Computed values

alpha-elemental iron(110) surface, 11.8 Å film by DFT-LDA => computed energy band gap 0.0 eV [observed: bulk Fe (Im-3m): band gap 0 eV (a metal, no gap)]
RbGaPH(11-20) surface in #156, 3.9 Å film by HSE06 hybrid DFT => computed energy band gap 2.7 eV
SrSn5Te6(010) surface in #12, 20.2 Å film by r²SCAN+rVV10 => computed energy band gap 0.5 eV
AlBiO3 in #12 by HSE06 hybrid DFT => computed energy band gap 3.7 eV
TiCuAl2 in #166 by HSE06 hybrid DFT => computed energy band gap 0.0 eV
Mg6In2Ga(10-10) surface in #189, 6.9 Å film by HSE06 hybrid DFT => computed energy band gap 0.0 eV
AuCuSn2 in P-3m1, (10-10) surface, 11.0 Å film by HSE06 hybrid DFT => computed energy band gap 0.0 eV
Sc3AsTe(010) surface in #11, 7.9 Å film by TM => computed energy band gap 0.0 eV
Ti3AgTe6(11-20) surface in #148, 6.6 Å film by HSE06 hybrid DFT => computed energy band gap 0.0 eV
CsH2N(010) surface in #11, 10.4 Å film by DFT (PBEsol) => computed energy band gap 1.8 eV
CdHgMg2SSe3 in #8 by TASK => computed energy band gap 1.7 eV
BeZn3SeTe3 in #8 by DFT (PBEsol) => computed energy band gap 1.1 eV
CsZnAs in P-6m2 by HISS+SOC => computed energy band gap 1.2 eV
In3BiTe(010) surface in #11, 7.1 Å film by HSE06 hybrid DFT => computed energy band gap 0.0 eV
TiV2, (10-10) surface slab, about 13 Å thick, with Ta for the outermost V by optB88-vdW => computed energy band gap 0.0 eV
Co4Ni3 in Immm, (110) surface, 6.0 Å film by DFT (PBEsol) => computed energy band gap 0.0 eV